First-principles data

β-MnO2 [P42/mnm] by GGA-PBE (remark: not the ground state; doubtful) => DOS within ~0.2 eV of E$_{F}$ 0.101 states/eV per atom, spin polarization ratio near the Fermi energy 47.57 %
FeMn$_{3}$Si$_{4}$ [No. 146], +2% uniaxial deformation along [0001] by GGA-PBEsol => DOS within ~0.2 eV of E$_{F}$ 0.771 states/eV per atom, spin polarization ratio near the Fermi energy -44.19 %, highest spin moment of any atom 0.818 μB
Sb$_{2}$O$_{3}$ [No. 132] by r²SCAN (remark: doubtful) => DOS within ~0.2 eV of E$_{F}$ 0.058 states/eV per atom
ZrNbPb$_{2}$O$_{6}$ [No. 123] by LAK => DOS within ~0.2 eV of E$_{F}$ 0.377 states/eV per atom
MnFeCo3Pt3 [Pmmm] by GGA-PBE => DOS within ~0.2 eV of E$_{F}$ 1.242 states/eV per atom, spin polarization ratio near the Fermi energy 4.05 %, highest spin moment of any atom 2.892 μB
MoWTaSi$_{6}$ [No. 8] by GGA-PBE => DOS within ~0.2 eV of E$_{F}$ 0.253 states/eV per atom
InHg [No. 166], lattice parameters set to TlIn values by GGA-PBEsol => DOS within ~0.2 eV of E$_{F}$ 0.471 states/eV per atom, mean Fermi velocity ⟨v$_{F}$⟩ 11.47 10⁵ m/s
HgCuO$_{2}$ [No. 156] by GGA-PBEsol => DOS within ~0.2 eV of E$_{F}$ 0.786 states/eV per atom, mean Fermi velocity ⟨v$_{F}$⟩ 1.933 10⁵ m/s, stiffness matrix element C11 124.5 GPa, stiffness matrix element C12 109.3 GPa, stiffness matrix element C13 134.1 GPa, stiffness matrix element C33 267.0 GPa
NiCoRu [No. 8], (100)-plane biaxial strain: +1.2% by GGA-PBEsol => DOS within ~0.2 eV of E$_{F}$ 1.337 states/eV per atom, spin polarization ratio near the Fermi energy -13.69 %, highest spin moment of any atom 1.399 μB, strain energy 3.500 meV/atom, average of the two in-plane principal stresses (tension taken as positive) 4.017 GPa
AuIn [R-3m] by PBE+D3(BJ) => DOS within ~0.2 eV of E$_{F}$ 0.353 states/eV per atom, mean Fermi velocity ⟨v$_{F}$⟩ 12.80 10⁵ m/s, E − E(Cmmm) -5.65 meV/atom
CsCl-type ZnAg by GGA-PBE => DOS within ~0.2 eV of E$_{F}$ 0.252 states/eV per atom, mean Fermi velocity ⟨v$_{F}$⟩ 13.92 10⁵ m/s
Ge$_{2}$SbGaTe$_{5}$ [No. 156], (0001)-plane biaxial strain: -1.6% by rev-vdW-DF2 => DOS within ~0.2 eV of E$_{F}$ 0.335 states/eV per atom, strain energy 3.339 meV/atom, average of the two in-plane principal stresses (tension taken as positive) -1.175 GPa
WC-type NbN [No. 187] by TPSS => DOS within ~0.2 eV of E$_{F}$ 0.106 states/eV per atom
PbZn [No. 51] by BLYP => DOS within ~0.2 eV of E$_{F}$ 0.479 states/eV per atom, mean Fermi velocity ⟨v$_{F}$⟩ 9.440 10⁵ m/s
theta-CuGa2 [P4/mmm], +4.5% biaxial strain in the (001) plane by r²SCAN => DOS within ~0.2 eV of E$_{F}$ 0.303 states/eV per atom, average of the two in-plane principal stresses (tension taken as positive) 5.073 GPa
GaRuLa$_{2}$O$_{6}$ [No. 87] by GGA-PBEsol => DOS within ~0.2 eV of E$_{F}$ 0.464 states/eV per atom, spin polarization ratio near the Fermi energy -92.56 %, highest spin moment of any atom 0.720 μB
TiTaGe2Si2 [F222] by r²SCAN+rVV10 => DOS within ~0.2 eV of E$_{F}$ 0.268 states/eV per atom
WNbSe$_{4}$ [No. 187], (0001)-plane biaxial strain: +1.2% by r²SCAN => DOS within ~0.2 eV of E$_{F}$ 0.446 states/eV per atom
AlZn$_{2}$Ni$_{3}$ [No. 123] by GGA-PBE => DOS within ~0.2 eV of E$_{F}$ 0.486 states/eV per atom
InCu [No. 123], input structure: Cmmm, No. 65 by GGA-PBE => DOS within ~0.2 eV of E$_{F}$ 0.364 states/eV per atom, E − E(P4/mmm) -0.95 meV/atom
rock-salt SnSb [No. 225], +1% uniaxial deformation along [111] by optB86b-vdW (remark: doubtful: the k-mesh, or the interpolation on it, may be too coarse) => DOS within ~0.2 eV of E$_{F}$ 0.479 states/eV per atom, mean Fermi velocity ⟨v$_{F}$⟩ 13.02 10⁵ m/s
Ni2PI [P-6m2] by WC => DOS within ~0.2 eV of E$_{F}$ 0.815 states/eV per atom, mean Fermi velocity ⟨v$_{F}$⟩ 3.429 10⁵ m/s
Al$_{2}$Mg$_{2}$Ca [No. 8] by GGA-PBEsol => DOS within ~0.2 eV of E$_{F}$ 0.403 states/eV per atom
rock-salt HfC [Fm-3m] by GGA-PBE => DOS within ~0.2 eV of E$_{F}$ 0.140 states/eV per atom, shear modulus (VRH average) 182.3 GPa, polycrystalline Young's modulus (Hill) 436.6 GPa, stiffness matrix element C11 513.4 GPa, stiffness matrix element C12 104.1 GPa, stiffness matrix element C44 168.7 GPa; vs observed: shear modulus = 179 GPa (ceramic, 298 K, self-bonded sintered compact), Young's modulus = 424 GPa (rock salt), C11 = 500 GPa, C12 = 114 GPa (B1 NaCl, 298 K), C44 = 180 GPa (B1 NaCl, 298 K)
Al$_{2}$Co$_{3}$Rh$_{3}$ [No. 187] by LDA => DOS within ~0.2 eV of E$_{F}$ 1.212 states/eV per atom, highest spin moment of any atom 0.000 μB
ordered Si$_{0.5}$Ge$_{0.5}$ [No. 194] by GFN1-xTB (tight binding) => DOS within ~0.2 eV of E$_{F}$ 0.492 states/eV per atom, mean Fermi velocity ⟨v$_{F}$⟩ 6.308 10⁵ m/s, shear modulus (VRH average) 35.67 GPa, polycrystalline Young's modulus (Hill) 96.08 GPa, E − E(P3m1) 369.0 meV/atom
ordered CdSe$_{0.25}$Te$_{0.75}$ [No. 166] by GGA-PBEsol (remark: doubtful) => DOS within ~0.2 eV of E$_{F}$ 0.351 states/eV per atom
LaOs3Sn2 [P6/mmm] by r²SCAN+rVV10 => DOS within ~0.2 eV of E$_{F}$ 1.012 states/eV per atom
Cu$_{4}$PtCo [No. 166] by r²SCAN => DOS within ~0.2 eV of E$_{F}$ 0.427 states/eV per atom, spin polarization ratio near the Fermi energy -12.23 %, highest spin moment of any atom 1.934 μB
MoSnTe$_{4}$ [No. 10] by optB88-vdW => DOS within ~0.2 eV of E$_{F}$ 0.672 states/eV per atom
NbTa$_{2}$TiN$_{4}$ [No. 10], pressurized to 1.5 GPa by GGA-PBEsol => DOS within ~0.2 eV of E$_{F}$ 0.429 states/eV per atom
AlCuNi [No. 69] by GGA-PBE => DOS within ~0.2 eV of E$_{F}$ 0.455 states/eV per atom